Computed values

compound	space group	system	method	remark	calculated smallest direct gap [eV]	expt.
Ba2BiTaO6	Pmm2, orthorhombic	-	HSE06 hybrid DFT	-	3.196	Ba2BiTaO6 (R-3): band gap 3.2 eV (film, 40 nm, optical absorption)
ScGeBi3Se7	P3m1, trigonal	+5.4% shear strain between [0001] and [11-20]	rev-vdW-DF2	doubtful: the cell may not be fully relaxed	0.572	-
SnS2 (tin disulfide)	Fd-3m, cubic	+2.25% biaxial strain in the (001) plane, other dimensions held	HSE06@PBE	-	2.042	unstrained SnS2 (CdI2 type, P-3m1): smallest direct gap 2.88 eV (single crystal, forbidden direct transitions, optical absorption)
Cd2Ta2O7	Fd-3m	-3% biaxial strain in the (001) plane	HSE06@PBE	-	4.081	-